{"compound": "PbIn₂Te₄", "system": "two-dimensional structure, on the lattice of PbBi2Te4", "method": "DFT-r2SCAN", "calculated E_g^dir [eV]": 0.768}
{"compound": "rhombohedral PbGePAs", "space_group": "R3m", "method": "DFT (LDA)", "electron effective mass [m_e]": 0.31}
{"compound": "hexagonal Sc₆TiTe₂", "space_group": "P6̄2m", "method": "DFT-HSE06", "remark": "doubtful: the step to a band edge, which was taken from another method's bands, may not hold here", "calculated bandgap [eV]": 0.00}
{"compound": "monoclinic GeSn₂N₄", "space_group": "P2₁/m", "system": "+3% uniaxial strain along [001]", "method": "DFT-PBEsol", "mean atomic volume [Å3/atom]": 15.3}
{"compound": "rhombohedral Li₄Co₃NiO₈", "space_group": "R3̄m", "method": "WC", "DOS within ~0.4 eV of E_F [states/eV per atom]": 0.217, "spin polarization near the Fermi level [%]": 64.66, "maximum local spin moment [μ_B]": 0.862}
{"compound": "cubic Ti₄CoNi", "space_group": "F4̄3m", "method": "DFT-PBE", "maximum local spin moment [μ_B]": 0.000}
{"compound": "BiSbSe2Te", "space_group": "R3m", "lab value": "BiSbSe2Te (alloy, R-3m): bulk modulus = 46.5 GPa (high-pressure X-ray diffraction)", "method": "DFT (LDA)", "bulk modulus K [GPa]": 47}
{"compound": "orthorhombic Cd₂MgS₂Se", "space_group": "Imm2", "method": "DFT-PBEsol", "m_h* (harmonic average over directions) [m_e]": 0.352}
{"compound": "tetragonal Ge₂SiN₄", "space_group": "I4̄2d", "method": "DFT-PBEsol", "cell parameter a [Å]": 6.731, "unit-cell parameter c [Å]": 6.613, "density ρ [g/cm3]": 5.085, "avg. NN distance r_NN [Å]": 1.773}
{"compound": "WSSe", "system": "two-dimensional structure", "method": "SCAN", "remark": "doubtful", "electron affinity [eV]": 4.17}
{"compound": "trigonal Al₃As₂Sb", "space_group": "P3m1", "method": "DFT-PBEsol", "v_t (polycrystal) [km s⁻¹]": 2.987, "Debye temperature from elastic wave velocities [K]": 339.1}
{"compound": "rhombohedral Co₃Sn₂", "space_group": "R3̄m", "system": "+1.5% biaxial strain in the (0001) plane", "method": "DFT-PBE", "remark": "doubtful", "strain energy [meV atom⁻¹]": 4.828, "average in-plane normal stress (+ tensile, − compressive) [GPa]": 3.255}